Task: estimate the SCAN result for ordered Mg0.5Cd0.5Te (space group P4/mmm, no. 123).
Answer: atomic volume 27.1 Å3/atom

Q: What does DFT (r2SCAN) give for ordered InSe0.5S0.5 (space group P4/nmm, no. 129) (superlattice, 4/4 stacking)?
A: The atomic volume is 24.0 Å3/atom.

Task: estimate the DFT (r2SCAN) result for Ir1 Nb2 Pt1 Si2 (space group P21/c, no. 14) (superlattice, 2/2 stacking).
Answer: atomic volume 15.0 Å3/atom

Q: What does hybrid DFT (HSE06) give for Au1 Cs1 Hg1 Se1 Te1 (space group Pmma, no. 51) (superlattice, 2/2 stacking)?
A: The atomic volume is 36.0 Å3/atom.

Q: What does SG4 give for Ag1 As2 Cu1 S2 (space group P21/c, no. 14) (superlattice, 2/2 stacking)?
A: The atomic volume is 20.5 Å3/atom.

Q: What does DFT (r2SCAN) give for As2 Cu1 Zr2 (space group P63/mmc, no. 194)?
A: The atomic volume is 18.0 Å3/atom.

Task: estimate the SevenNet-l3i5 (machine-learned potential) result for Au2 Cu1 Pd1 Pt2 Ti2 (space group P-4m2, no. 115) (superlattice, 1/1 stacking).
Answer: atomic volume 15.7 Å3/atom

Task: estimate the OFR2 result for Au1 Mg1 Pt1 Ta1 (space group P4/mmm, no. 123) (superlattice, 2/2 stacking).
Answer: atomic volume 16.3 Å3/atom

Task: estimate the DFT (PBEsol) result for C1 V2 Zr1 (space group Cmcm, no. 63).
Answer: atomic volume 12.5 Å3/atom

Q: What does PET-OMAD-S (machine-learned potential) give for Cu2CdGeS4 (space group I-42m)?
A: The atomic volume is 19.3 Å3/atom.
When Cu2CdGeS4 (Pmn21) is measured, the volume is 19.85 Å³/atom (diffraction).

Q: What does DFT (r2SCAN) give for In1 Mg2 Pt3 (space group P4/mmm, no. 123)?
A: The atomic volume is 16.3 Å3/atom.

Task: estimate the PET-OMat-S (machine-learned potential) result for Co4 Ga1 Mn2 Si1 (space group P4/mmm, no. 123) (superlattice, 1/1 stacking).
Answer: atomic volume 11.4 Å3/atom

Task: estimate the DFT (r2SCAN) result for Pt6AgAu (space group P4/mmm) (3 + 3 superlattice).
Answer: atomic volume 15.7 Å3/atom

Task: estimate the MACE-MPA-0 (machine-learned potential) result for Ag1 Rh2 (space group P-3m1, no. 164).
Answer: atomic volume 15.3 Å3/atom

Task: estimate the MACE-MPA-0 (machine-learned potential) result for Ag1 Cu1 Fe2 Pd4 (space group P4/mmm, no. 123) (superlattice, 2/2 stacking).
Answer: atomic volume 14.6 Å3/atom

Task: estimate the DFT (r2SCAN) result for Ba1 La2 N2 O2 Sr1 (space group R3m, no. 160) (superlattice, 2/2 stacking).
Answer: atomic volume 19.0 Å3/atom

Q: What does PET-OMat-S (machine-learned potential) give for NbW5 (space group C2/m)?
A: The atomic volume is 16.5 Å3/atom.

Q: What does DFT (r2SCAN) give for Cd3 Co1 Mg2 (space group R-3m, no. 166) (remark: doubtful)?
A: The atomic volume is 19.8 Å3/atom.

Task: estimate the PET-MAD-S 1.6 (machine-learned potential) result for Sr4Ag4AsPBi2 (space group P3m1) (1 + 1 superlattice).
Answer: atomic volume 27.1 Å3/atom

Task: estimate the DFT (r2SCAN) result for cubic antiperovskite Ca3GeO.
Answer: atomic volume 21.0 Å3/atom
Experiment gives it a volume of 21.14 Å³/atom (diffraction).

Q: What does hybrid DFT (HSE06) give for α-Ta2C (space group P-3m1)?
A: The atomic volume is 13.7 Å3/atom.
When it is measured, the volume is 13.77 Å³/atom (293 K, diffraction).

Task: estimate the SG4 result for Mg2TiVIr2Zn2 (space group P-4m2) (1 + 1 superlattice).
Answer: atomic volume 14.5 Å3/atom

Q: What does DFT (r2SCAN) give for Cu2 Mo1 Ta1 Ti2 (space group P21/m, no. 11) (superlattice, 2/2 stacking)?
A: The atomic volume is 15.0 Å3/atom.

Q: What does DFT (PBEsol) give for Co2 Ir4 Mo1 Ta1 (space group C2, no. 5) (superlattice, 2/2 stacking)?
A: The atomic volume is 13.6 Å3/atom.

Q: What does PET-MAD-S 1.6 (machine-learned potential) give for In2Se (indium(I) selenide) (space group R-3m, no. 166)?
A: The atomic volume is 27.9 Å3/atom.

Task: estimate the PET-MAD-S 1.6 (machine-learned potential) result for As1 Cd1 P1 Pb1 (space group I212121, no. 24) (superlattice, 1/1 stacking).
Answer: atomic volume 28.4 Å3/atom

Task: estimate the DFT (PBEsol) result for Bi1 Cd4 Cs4 P2 Sb1 (space group P4mm, no. 99) (superlattice, 2/2 stacking).
Answer: atomic volume 32.4 Å3/atom

Q: What does PET-OMat-S (machine-learned potential) give for As2 Ba1 Co1 Rh1 (space group I-4m2, no. 119)?
A: The atomic volume is 21.0 Å3/atom.

Q: What does DFT (r2SCAN) give for Ca1 Cd1 O6 Si2 (space group P4/mmm, no. 123) (superlattice, 1/1 stacking)?
A: The atomic volume is 9.1 Å3/atom.

Task: estimate the DFT (r2SCAN) result for Cu6TiIn (space group P21/m) (2 + 2 superlattice).
Answer: atomic volume 13.2 Å3/atom

Q: What does PET-OMat-S (machine-learned potential) give for Na1 Rh1 Se2 (space group R-3m, no. 166)?
A: The atomic volume is 20.9 Å3/atom.

Q: What does DFT (r2SCAN) give for Pt1 Ti2 (space group I4/mmm, no. 139)?
A: The atomic volume is 15.9 Å3/atom.